NaSrPuCl6 (P-31c) / HSE06 / calculated smallest direct gap: 3.70 eV
sodium cobalt oxide (Na4CoO3) (Cc) / HSE06 / calculated smallest direct gap: 2.78 eV
BaBiSe3 (P212121) / HSE06 / calculated smallest direct gap: 1.52 eV / calculated band gap including spin-orbit coupling: 0.88 eV / calculated SOC-corrected minimum direct gap: 1.19 eV [experiment: band gap = 0.9 eV (orthorhombic BaBiSe3 type, powder, 300 K, diffuse reflectance)]
CrMgSi2O6 (C2/c) / r²SCAN+U / calculated smallest direct gap: 2.05 eV